First-principles data

PBE+D3(BJ) run on WMoS2Se2 (P-6m2), Sb substituting for S, 1 in 8 finished: a-axis lattice constant = 3.238 Å, c-axis lattice parameter = 12.44 Å, average distance from the dopant site to its 3 nearest neighbors = 2.732 Å, relative variation of the volume per atom = 1.560 %
DFT (PBEsol) run on NiAg2Cu2Al5 (Cm), zinc substituting for aluminum (next to 4 Ag, 1 Cu and 1 Ni), 1 in 15 finished: a-axis lattice constant = 12.13 Å, lattice constant b = 4.081 Å, c-axis lattice parameter = 7.145 Å, average distance from the dopant site to its 6 nearest neighbors = 2.585 Å, relative variation of the volume per atom = -0.308 %
r2SCAN meta-GGA run on calcite-type ScBO3 (R-3c), N substituting for O, 8.33% N finished: a-axis lattice constant = 4.797 Å, c-axis lattice parameter = 15.39 Å, d_avg (doped site to nearest atom) = 1.439 Å, relative variation of the volume per atom = 1.199 %
DFT (PBEsol) run on TiTaC (Imma), V substituting for Ti, 1 in 8 finished: a-axis lattice constant = 6.232 Å, lattice constant b = 6.272 Å, c-axis lattice parameter = 7.998 Å, average distance from the dopant site to its 3 nearest neighbors = 2.050 Å, relative variation of the volume per atom = -1.273 %
DFT (PBE) run on matlockite-type SrFI finished: a-axis lattice constant = 4.257 Å, c-axis lattice parameter = 9.973 Å, density = 4.291 g/cm3, mean NN distance = 2.834 Å, average distance from Sr to its 4 nearest neighbors = 2.529 Å [lab value: a = 4.253 Å]
DFT (PBEsol) run on Ta (Im-3m) finished: a-axis lattice constant = 3.281 Å, density = 17.02 g/cm3, mean NN distance = 2.841 Å, minimum nearest-neighbour distance = 2.841 Å [lab value: a = 3.31 Å (bcc), density 16600 kg/m³ (at STP)]
DFT (PBEsol) run on CaF2-type NiSi2 finished: a-axis lattice constant = 5.389 Å, density = 4.874 g/cm3, mean NN distance = 2.334 Å, minimum nearest-neighbour distance = 2.334 Å [lab value: a = 5.395 Å (fluorite), density 4.83 g/cm³]
DFT (PBEsol) run on ZrSiO4 (Imm2), antimony substituting for zirconium, under -1.5% of biaxial strain in the (110) plane (on the ordered crystal's own axes), 25% Sb finished: a-axis lattice constant = 5.742 Å, lattice constant b = 5.874 Å, c-axis lattice parameter = 8.120 Å, average distance from the dopant site to its 4 nearest neighbors = 1.965 Å, relative variation of the volume per atom = -1.207 %
DFT (PBEsol) run on cristobalite SiO2 (P4_12_12) finished: a-axis lattice constant = 5.016 Å, c-axis lattice parameter = 6.979 Å, density = 2.272 g/cm3, mean NN distance = 1.630 Å, minimum nearest-neighbour distance = 1.630 Å [lab value: a = 4.96, c = 6.94 Å (α-cristobalite), density 2.26 g/cm³ (cristobalite, X-ray density, phase in fly ash sintered at 1200 C, X-ray diffraction)]
DFT-LDA run on Ta2Nb2AsP3 (C2), tungsten substituting for tantalum (site 2 of 2), 1 in 8 finished: a-axis lattice constant = 4.706 Å, lattice constant b = 11.28 Å, c-axis lattice parameter = 4.706 Å, average distance from the dopant site to its 6 nearest neighbors = 2.508 Å, relative variation of the volume per atom = -0.558 %
DFT (PBE) run on K2PtBr4 (P4/mmm), selenium substituting for bromine, under +2.4% of biaxial strain in the (001) plane (on the ordered crystal's own axes), 6.25% Se finished: a-axis lattice constant = 7.679 Å, c-axis lattice parameter = 4.372 Å, d_avg (doped site to nearest atom) = 2.366 Å, relative variation of the volume per atom = -0.645 %
r2SCAN meta-GGA run on Sc3InN4 (Pm-3m) finished: a-axis lattice constant = 4.554 Å